First-principles data

Formula	Symmetry	measured	Functional	Remark	Result
CaYCuBr6	C2	-	r2SCAN+rVV10	-	formation enthalpy -1.75 eV atom⁻¹
GaSb incorporating 40% AlSb and 10^19.35 germanium atoms per cm³, grown at 695 °C with anion share 0 under a hydrogen pressure of 10^−4 bar and subsequently heat-treated at 350 °C	-	-	our DFT code (r2SCAN)	in holes, at the solubility limit	doping limit in cm⁻³ (log10) 20.58
intermetallic LaPdBi (10$\bar{1}$2)	#186	-	r2SCAN+rVV10	-	specific surface energy 0.97 J/m2
CoLaO$_9$Si$_3$	#188	-	r²SCAN	-	magnetic moment 0.00 μB/atom
SiO2: α-quartz with 1 C and 3 N added, and 2 O removed, structure 8e41a5	-	-	our DFT code (PBEsol)	-	net change in energy since the start -5.23 eV
TiMoGeC	P3m1	-	r²SCAN	-	formation enthalpy -0.37 eV atom⁻¹
LaPd	Fm-3m	-	r²SCAN	-	computed E$_g$ 0.00 eV
potassium lanthanum oxide KLaO$_2$	#166	density 4.68 g/cm³ (α-NaFeO2 type, powder, directly measured, not X-ray density)	r²SCAN	-	calculated density 4.69 g/cc; E$_{compound}$ − E$_{competing}$ phases -126 meV per atom; E$_{coh}$ 5.48 eV atom⁻¹
Ba3Ir2Ga	P-31m	-	r²SCAN	-	cell volume per atom 31.2 Å^3/atom
indium gallium aluminum oxide In$_2$GaAlO$_6$	#6	-	r²SCAN	-	calculated density 6.27 g/cc; E$_{compound}$ − E$_{competing}$ phases 29 meV per atom; E$_{coh}$ 5.07 eV atom⁻¹
Ba$_2$OTe	#129	volume 31.49 Å³/atom (200 K, diffraction)	r2SCAN+rVV10	-	cell volume per atom 31.7 Å^3/atom
CuSiTe$_4$Tl	#82	-	r2SCAN+rVV10	-	formation enthalpy -0.11 eV atom⁻¹
Al2In2As3Sb on AlGa3Sb4 at +0% strain, cation first	-	-	HSE06 with PBE spin-orbit shift and PBE potential alignment	positive if it keeps its carrier in the second material	ΔE$_v$ 0.374 eV; conduction band offset (CBO) -0.534 eV
lanthanum indium oxide La$_3$InO$_6$	#148	-	r²SCAN	-	formation enthalpy -3.21 eV atom⁻¹
lead platinum sulfide PbPtS$_3$	#62	-	r2SCAN, with faces that a learned potential relaxed and DFT didn't	-	E$_f$ (5 nm NP, from slabs relaxed by MLIP, not DFT) -0.389 eV atom⁻¹
CuI, doped with 10^16 cm⁻³ Se, grown at 350 °C with anion share 0.69	-	-	VASP (PBEsol with hybrid band edges)	-	log₁₀(p/cm⁻³) 19.05; log10 of the compensating charge concentration in cm⁻³ 18.18; log10 concentration at the solubility limit (at./cm³) 17.27; dopant chemical potential relative to saturation -0.0789 eV